Simulation summary

PET-MAD-S 1.6 (machine-learned potential) run on ScZrN2 (R-3m) (remark: without LO-TO splitting) finished: highest optical phonon frequency at Γ = 582 cm⁻¹
HSE06 run on Si7C (Amm2), in the Ge7C lattice (remark: without LO-TO splitting) finished: highest optical phonon frequency at Γ = 564 cm⁻¹
r2SCAN run on BaSb2O6 (P4/mmm), (001) in-plane biaxial strain of +2% (remark: without LO-TO splitting) finished: highest optical phonon frequency at Γ = 904 cm⁻¹
HISS run on SrCuSeF (P4/nmm), -2% uniaxial strain parallel to [110] (remark: without LO-TO splitting) finished: highest optical phonon frequency at Γ = 318 cm⁻¹
r2SCAN run on PdSnBi2 (Cmmm), in the PdSnSb2 lattice (remark: without LO-TO splitting) finished: highest optical phonon frequency at Γ = 186 cm⁻¹
rVV10 run on InSbGeTe4 (R3m), (0001) in-plane biaxial strain of +1% (remark: without LO-TO splitting) finished: highest optical phonon frequency at Γ = 153 cm⁻¹
PET-OMat-S (machine-learned potential) run on PtAuIn (Imma) (remark: without LO-TO splitting) finished: highest optical phonon frequency at Γ = 194 cm⁻¹
PET-OMat-S (machine-learned potential) run on Cu2ZnCl4 (I-42m) (remark: without LO-TO splitting) finished: highest optical phonon frequency at Γ = 267 cm⁻¹
LDA run on LiTlI2 (Cmcm) (remark: without LO-TO splitting) finished: highest optical phonon frequency at Γ = 346 cm⁻¹
r2SCAN run on Ta2Pd (I4/mmm) (remark: without LO-TO splitting) finished: highest optical phonon frequency at Γ = 173 cm⁻¹
Stillinger-Weber (force field) run on Hg4ZnS2Te3 (R3m) (remark: without LO-TO splitting) finished: highest optical phonon frequency at Γ = 330 cm⁻¹
r²SCAN+D3(BJ)-ATM run on Ta2O5 (Cmmm) (remark: without LO-TO splitting) finished: highest optical phonon frequency at Γ = 866 cm⁻¹
EAM (force field) run on Ta4CuAu2 (Cmmm) (remark: without LO-TO splitting) finished: highest optical phonon frequency at Γ = 249 cm⁻¹
HSE06 run on full-Heusler MnCo2Sb (remark: without LO-TO splitting) finished: highest optical phonon frequency at Γ = 236 cm⁻¹
r2SCAN run on Mo3Co (Pm-3n), on the lattice of Mo3Al (remark: doubtful; without LO-TO splitting) finished: highest optical phonon frequency at Γ = 250 cm⁻¹
PBEsol run on vacancy-ordered layered perovskite Cs3Bi2Br9, (0001) in-plane biaxial strain of -3% (remark: without LO-TO splitting) finished: highest optical phonon frequency at Γ = 193 cm⁻¹; vs observed: unstrained Cs3Bi2Br9 (trigonal (I), P-3m1): highest zone-centre phonon = 192 cm⁻¹ (powder, 300 K, Raman)
SevenNet-l3i5 (machine-learned potential) run on Sc2O2S (C2/c) (remark: without LO-TO splitting) finished: highest optical phonon frequency at Γ = 562 cm⁻¹
HSE06 run on Ga2AlNSb2 (Imm2) (remark: without LO-TO splitting) finished: highest optical phonon frequency at Γ = 558 cm⁻¹
PBEsol run on PbS (P21/m), external pressure of 3 GPa (remark: without LO-TO splitting) finished: highest optical phonon frequency at Γ = 262 cm⁻¹; vs observed: PbS (Fm-3m) at ambient pressure: highest zone-centre phonon = 65.04 cm⁻¹ (300 K, zone-centre TO phonon)
GFN1-xTB (tight binding) run on Zr2SSe3 (P-3m1) (remark: doubtful: it relaxed to a cell whose proportions differ from the given one's by over 8%; without LO-TO splitting) finished: highest optical phonon frequency at Γ = 273 cm⁻¹
PBEsol run on BaCaSn3O8 (Cm) (remark: without LO-TO splitting) finished: highest optical phonon frequency at Γ = 609 cm⁻¹
PBEsol run on SrCa2NAs (P4/mmm), in the SrCa2NSb lattice (remark: without LO-TO splitting) finished: highest optical phonon frequency at Γ = 321 cm⁻¹
PBEsol run on Y2CuO2 (I4/mmm) (remark: without LO-TO splitting) finished: highest optical phonon frequency at Γ = 536 cm⁻¹
PBEsol run on Ga4Si (I4/m) (remark: without LO-TO splitting) finished: highest optical phonon frequency at Γ = 166 cm⁻¹
HSE06 run on ZnTa3B8 (P6/mmm) (remark: without LO-TO splitting) finished: highest optical phonon frequency at Γ = 841 cm⁻¹
SevenNet-0+D3(BJ) (machine-learned potential) run on MgAl2GeO6 (R3) (remark: without LO-TO splitting) finished: highest optical phonon frequency at Γ = 731 cm⁻¹
PET-OMat-S (machine-learned potential) run on BaPtZn2Sn (I4mm) (remark: without LO-TO splitting) finished: highest optical phonon frequency at Γ = 157 cm⁻¹
SevenNet-l3i5+D3(BJ) (machine-learned potential) run on Be2Zn4S2TeSe3 (C2) (remark: without LO-TO splitting) finished: highest optical phonon frequency at Γ = 518 cm⁻¹
PBEsol run on MgIr2In (P4/mmm) (remark: without LO-TO splitting) finished: highest optical phonon frequency at Γ = 307 cm⁻¹
MACE-MPA-0 (machine-learned potential) run on Hg2Zn3Se4Te (R3m), external pressure of 2 GPa (remark: without LO-TO splitting) finished: highest optical phonon frequency at Γ = 218 cm⁻¹
PET-OMAD-S (machine-learned potential) run on Ba2Ge3Si (P-6m2) (remark: without LO-TO splitting) finished: highest optical phonon frequency at Γ = 270 cm⁻¹
PET-OMAD-S (machine-learned potential) run on IrIn6 (P4/mmm), (001) in-plane biaxial strain of -1% (remark: without LO-TO splitting) finished: highest optical phonon frequency at Γ = 172 cm⁻¹